Calculated properties

Compound & Symmetry & Case & Functional & Remark & Result & expt. \\
\hline
La$_3$Ti$_2$N$_3$O$_4$ & I$\bar{4}$m2, #119 & -3% biaxial strain in the (001) plane & GGA-PBEsol & - & calculated direct band gap 1.110 eV & - \\
HfZr2GeSe8 & Pmm2 & - & r²SCAN & - & density of states within about 0.4 eV of the Fermi energy 0.158 states/eV per atom & - \\
α-alane (AlH$_3$) & - & at 4.5 GPa & GGA-PBE & - & lowest zone-center optical phonon frequency (negative if imaginary) 299.7 1/cm & - \\
RuPdSi$_2$ & P2$_1$, #4 & - & PET-OMat-S (machine-learned potential) & without LO-TO splitting & highest-frequency Γ mode without LO–TO splitting 376 1/cm & - \\
Ti2S3O & Amm2 & -1.6% uniaxial strain along [010] & GGA-PBEsol & - & unit-cell edge length a 3.280 Å; cell length b 8.114 Å; lattice parameter c 7.215 Å; density 3.595 g/cm³; average nearest-neighbour interatomic distance 2.164 Å; smallest first-neighbour distance of oxygen 1.926 Å & - \\
MgO & Fm-3m & -2.4% uniaxial strain along [111] & PBE0@PBE & - & calculated direct band gap 7.596 eV & unstrained MgO (magnesia, Fm-3m): band gap 7.8 eV \\
NiWO$_4$ & Cmmm, #65 & spins ferromagnetic & LDA & - & density of states within about 0.4 eV of the Fermi energy 0.407 states/eV per atom; spin polarisation of the electronic states near the Fermi level 0.52 %; largest atomic spin magnetic moment 1.004 μ_B & NiWO4 (P2/c): ordered moment 2.25 μB (single crystal, for Ni, single-crystal neutron diffraction) \\
SrN$_2$ & I4/mmm, #139 & - & AM05 & - & density of states within about 0.2 eV of the Fermi energy 0.521 states/eV per atom; avg. Fermi velocity v$_F$ 5.043 10⁵ m/s & - \\
ZnSe & P63mc & on the lattice of ZnS & GGA-PBEsol & - & average nearest-neighbour interatomic distance 2.321 Å; average Se-site bond length (4 nearest neighbors) 2.322 Å & - \\
LaF3 & Pnma & +0.5% uniaxial strain along [100] & PET-OMat-S (machine-learned potential) & - & lowest zone-center optical phonon frequency (negative if imaginary) 74.84 1/cm & - \\
Ga$_2$Al$_5$As$_7$ & C2, #5 & +1.5% biaxial strain in the (100) plane & GGA-PBEsol & - & volume 23.4 A^3/atom & - \\
Cd2AsI & R3m & - & PET-OMat-S+D3(BJ) (machine-learned potential) & - & formation energy per atom -0.27 eV per atom & - \\
InAl$_2$As$_2$Sb & Imm2, #44 & +1.6% uniaxial strain along [010] & GGA-PBEsol & - & volume 26.5 A^3/atom & - \\
ordered Zr$_{0.5}$Hf$_{0.5}$O$_2$ & P2$_1$2$_1$2, #18 & - & r²SCAN & - & volume 12.3 A^3/atom & - \\
Sr$_2$AgTlO$_4$ & P4/mmm, #123 & - & MS2 & doubtful: it includes the strain energy of another functional's geometry & formation energy per atom -1.51 eV per atom & - \\
Sr2HfTiO6 & P4/mmm & -0.5% biaxial strain in the (100) plane & GGA-PBEsol & - & lattice parameter c 3.999 Å; density 6.507 g/cm³; average nearest-neighbour interatomic distance 2.131 Å; smallest first-neighbour distance of hafnium 1.999 Å; longest center-to-vertex distance in the Hf coordination polyhedron 2.045 Å; strain perpendicular to the (100) plane 0.339 % & - \\
Ca$_4$HfN$_4$ & P$\bar{1}$, #2 & -1% biaxial strain in the (100) plane & RPBE & - & calculated direct band gap 1.425 eV & - \\
ScPbPI2 & P-6m2 & - & LDA & - & m$_h$* (harmonic average over directions) 0.702 m_0 & - \\
AgCuAl$_2$ & Pmmm, #47 & - & GGA-PBEsol & without LO-TO splitting & highest-frequency Γ mode without LO–TO splitting 284 1/cm & - \\
InSbNi2O6 & R3 & - & GGA-PBEsol & - & net spin moment 0.00 μ_B/atom & - \\
ZnTiH6 & Imma & - & GGA-PBE & - & density of states within about 0.4 eV of the Fermi energy 0.296 states/eV per atom; spin polarisation of the electronic states near the Fermi level 10.58 %; largest atomic spin magnetic moment 0.497 μ_B & - \\
TaVSe$_5$ & Pm, #6 & - & PET-MAD-S 1.6 (machine-learned potential) & - & Voigt–Reuss–Hill shear modulus 16.42 GPa; VRH Young's modulus 37.35 GPa & - \\
KNaZn$_2$F$_6$ & Fm$\bar{3}$m, #225 & -1.5% uniaxial strain along [001] & LAK & doubtful & m$_h$* (harmonic average over directions) 1.147 m_0 & - \\
Y$_2$O$_3$ & Pbcn, #60 & - & r2SCAN+rVV10 & - & Voigt–Reuss–Hill shear modulus 71.90 GPa; VRH Young's modulus 187.7 GPa & Y2O3 (Ia-3): shear modulus 66.3 GPa (single crystal, 295 K, Brillouin spectroscopy), Young's modulus 173 GPa \\